Computed values

TeO₂ (tellurium dioxide) (Pbcn); hybrid DFT (HSE06); calculated minimum vertical gap between the valence and conduction bands: 3.66 eV [measured: TeO2 (alpha-TeO2 (paratellurite), P41212): smallest direct gap = 3.79 eV (powder, diffuse reflectance spectroscopy)]
Ba₃HfO₅ (I4/mcm); hybrid DFT (HSE06); calculated minimum vertical gap between the valence and conduction bands: 4.19 eV; crystal density: 6.62 g/cm3; energy relative to competing phases: 149 meV atom⁻¹
CsAlF4 (I41/a); hybrid DFT (HSE06); calculated minimum vertical gap between the valence and conduction bands: 9.25 eV
Cd₃TeS₂ (P3m1); hybrid DFT (HSE06); calculated minimum vertical gap between the valence and conduction bands: 0.76 eV; calculated E_g^SOC: 0.45 eV
V₂W₃O₁₄ (R3̄m); hybrid DFT (HSE06); calculated minimum vertical gap between the valence and conduction bands: 3.53 eV; calculated E_g^SOC: 3.28 eV
Li3Tc2O8F (Pnma); hybrid DFT (HSE06); calculated minimum vertical gap between the valence and conduction bands: 4.62 eV
InSe (indium monoselenide) (Pnnm); r2SCAN+rVV10; calculated minimum vertical gap between the valence and conduction bands: 1.55 eV [measured: InSe (rhombohedral, R3m): smallest direct gap = 1.35 eV]
Na₂Mo₂O₇ (sodium dimolybdate) (Cmce); DFT (r2SCAN); calculated minimum vertical gap between the valence and conduction bands: 3.52 eV
Hg₂(BF₄)F₃ (R3̄m); HSE06+D3; calculated minimum vertical gap between the valence and conduction bands: 3.13 eV; calculated E_g^SOC: 3.04 eV; crystal density: 5.81 g/cm3; energy relative to competing phases: 54 meV atom⁻¹
RbTaO3 (Pm-3m); DFT-PBEsol; calculated minimum vertical gap between the valence and conduction bands: 2.50 eV
V₂Mo₂O₁₁ (Pmmn); hybrid DFT (HSE06); calculated minimum vertical gap between the valence and conduction bands: 3.43 eV; calculated E_g^SOC: 2.78 eV
double perovskite barium nickel tungstate; DFT (r2SCAN); calculated minimum vertical gap between the valence and conduction bands: 3.06 eV [measured: band gap = 3.2 eV (powder, UV-visible diffuse reflectance)]
Ba₁₂MoSn₂SbP₁₂ (P1); hybrid DFT (HSE06); calculated minimum vertical gap between the valence and conduction bands: 0.64 eV
Hf₃NiPdPtAlSnSb (Cm); hybrid DFT (HSE06); calculated minimum vertical gap between the valence and conduction bands: 1.05 eV; calculated E_g^SOC: 0.74 eV
UO₂(SO₄) (uranyl sulfate) (P2₁/c); hybrid DFT (HSE06); calculated minimum vertical gap between the valence and conduction bands: 4.09 eV
In2GaBAs4 (I-4); hybrid DFT (HSE06); calculated minimum vertical gap between the valence and conduction bands: 1.21 eV; calculated E_g^SOC: 1.09 eV; crystal density: 5.63 g/cm3; energy relative to competing phases: 111 meV atom⁻¹
CaY₂O₄ (Fd3̄m); hybrid DFT (HSE06); calculated minimum vertical gap between the valence and conduction bands: 5.93 eV
MnF2 (I41/amd); r2SCAN+U; calculated minimum vertical gap between the valence and conduction bands: 3.76 eV [measured: MnF2 (rutile, P42/mnm): band gap = 9.0 eV]
B20 ruthenium monosilicide; r2SCANh; calculated minimum vertical gap between the valence and conduction bands: 0.83 eV; calculated E_g^SOC: 0.64 eV; crystal density: 8.32 g/cm3; energy relative to competing phases: -93 meV atom⁻¹ [measured: band gap = 0.31 eV (activated resistivity), band gap = 0.26 eV (electrical transport), density = 8.25 g/cm³ (FeSi type)]
Mg4ZnSe5 (R3m); hybrid DFT (HSE06); calculated minimum vertical gap between the valence and conduction bands: 3.05 eV; calculated E_g^SOC: 2.92 eV
Rb₆In₂NHS₅ (P1); hybrid DFT (HSE06); calculated minimum vertical gap between the valence and conduction bands: 3.11 eV; calculated E_g^SOC: 3.10 eV
YZnAsO (P4/nmm); hybrid DFT (HSE06); calculated minimum vertical gap between the valence and conduction bands: 1.81 eV; calculated E_g^SOC: 1.70 eV [measured: band gap = 1.9 eV (optical)]
LaScS₃ (Pnma); hybrid DFT (HSE06); calculated minimum vertical gap between the valence and conduction bands: 2.79 eV; calculated E_g^SOC: 2.77 eV; crystal density: 4.09 g/cm3; energy relative to competing phases: -22 meV atom⁻¹
CuBF₄ (copper(I) tetrafluoroborate) (I4̄); hybrid DFT (HSE06); calculated minimum vertical gap between the valence and conduction bands: 3.67 eV